First-principles data

Q: What does PBE+D3(BJ) give for HfSSe (P3m1)?
A: The density is 7.009 g/cm³, the mean distance to the nearest neighbour is 2.579 Å, the lattice constant a is 3.655 Å, the lattice constant c is 5.928 Å and the mean distance from the Hf site to its 6 nearest neighbours is 2.601 Å.

Task: estimate the r2SCAN result for Cs4Au6S5 (P31m) (at 2 GPa).
Answer: volume 29.9 Å³/atom
When Cs4Au6S5 (P31m) at ambient pressure is measured, the volume is 32.04 Å³/atom (diffraction).